{"compound": "BiNaSe2", "space_group": "Fd-3m, No. 227", "method": "r2SCAN", "electronic permittivity by r2SCAN": 9.27}
{"compound": "(011)-oriented mercury(II) metavanadate surface", "space_group": "P-1, No. 2", "method": "r²SCAN+rVV10", "remark": "perhaps lowered by a distortion", "surface energy [J/m²]": 0.68}
{"compound": "boron monoarsenide", "space_group": "P63mc, No. 186", "method": "HSE06", "theoretical band gap [eV]": 1.91, "measured": "BAs (zincblende, F-43m): band gap = 1.83 eV (single crystal, UV-Vis transmission)"}
{"compound": "Y4CaN4", "space_group": "R3m, No. 160", "method": "r2SCAN", "shear modulus [GPa]": 49, "Young's modulus [GPa]": 126}
{"compound": "Cs2PbW3O12", "space_group": "P213", "method": "r2SCAN", "bulk modulus [GPa]": 99}
{"compound": "MoHf11N16", "space_group": "P2, No. 3", "method": "r²SCANh", "formation energy [eV per atom]": -1.65}
{"compound": "Ru4Na3O12", "space_group": "P1, No. 1", "method": "r2SCAN", "net magnetic moment [μB per atom]": 0.00}
{"compound": "SnOs2Zr3LaBaS", "space_group": "P4/nmm, No. 129", "method": "r2SCAN", "remark": "the magnetic order is undecided", "largest atomic moment [μB]": 0.49, "magnetisation [T]": 0.05, "size of the spin polarisation at Fermi level [%]": 7, "lead of parallel spins over the best other order [meV per magnetic atom]": 0.0}
{"compound": "Al44GaLaSi14", "space_group": "P4/m, No. 83", "method": "r2SCAN", "formation energy [eV per atom]": 0.14}
{"compound": "Na9W3SbS16", "space_group": "P-4", "method": "HSE06", "theoretical band gap [eV]": 2.57}
{"compound": "Al3Li5Se6I2", "space_group": "I-43m, No. 217", "method": "r²SCAN+rVV10", "formation energy [eV per atom]": -1.25}
{"compound": "Hf11Rb4Te24", "space_group": "P-31m, No. 162", "method": "r²SCAN+rVV10", "density [g/cm³]": 5.84, "cohesive energy [eV/atom]": 4.52}
{"compound": "(111)-oriented RhLa3C4 surface", "space_group": "C2/m, No. 12", "method": "r²SCAN+rVV10", "work function [eV]": 2.78}
{"compound": "GaLa2O2Cl", "space_group": "Cmcm, No. 63", "method": "r²SCAN+rVV10", "mean surface energy of the equilibrium shape [J/m²]": 0.70, "share of the equilibrium shape on its main form of face [%]": 44, "flatness of the equilibrium shape": 2.18, "elongation of the equilibrium shape": 1.13, "sphericity of the equilibrium shape": 0.83, "formation energy of a 5 nm particle [eV per atom]": -2.804}
{"compound": "K2CuHgInS4", "space_group": "C2/c", "method": "r2SCAN", "volume [Å³ per atom]": 25.6}
{"compound": "BeGa2GeAs4", "space_group": "I-42m", "method": "HSE06", "theoretical band gap [eV]": 1.35}
{"compound": "V3C", "space_group": "Cmcm", "system": "(131) surface", "method": "r2SCAN", "surface energy [J/m²]": 3.05}
{"compound": "Sr2AuAs", "space_group": "I41/amd", "system": "no spin", "method": "r2SCAN", "volume [Å³ per atom]": 32.5}
{"compound": "Ir15Os3W14", "space_group": "Pm, No. 6", "method": "r2SCAN", "net magnetic moment [μB per atom]": 0.00}
{"compound": "GaMgBaLiSiN4", "space_group": "I-4, No. 82", "system": "site: Ba1", "method": "r²SCAN+U ΔSCF, scaled to measurement", "estimated energy of Ce³⁺'s lowest 4f-5d absorption [eV]": 1.86}
{"compound": "Al3Nb2Ti13Sb9", "space_group": "P63/mcm, No. 193", "method": "r2SCAN", "density [g/cm³]": 6.79, "energy above competing phases [meV/atom]": 26, "cohesive energy [eV/atom]": 4.50, "states at Fermi level [per eV per atom]": 0.64}
{"compound": "Ti2CuHg2", "space_group": "I4/mmm", "method": "r²SCAN+rVV10", "formation energy [eV per atom]": -0.07}
{"compound": "(01-2)-oriented monoclinic copper monoxide surface", "method": "r²SCAN+U+rVV10", "surface energy [J/m²]": 1.26}
{"compound": "manganese orthoarsenate", "space_group": "P21/c, No. 14", "method": "r²SCAN+U", "formation energy [eV per atom]": -1.82, "measured": "Mn3(AsO4)2 (phase not stated): formation enthalpy = -2366.3 kJ/mol, or -1.8865 eV/atom (single crystal, 298.15 K)"}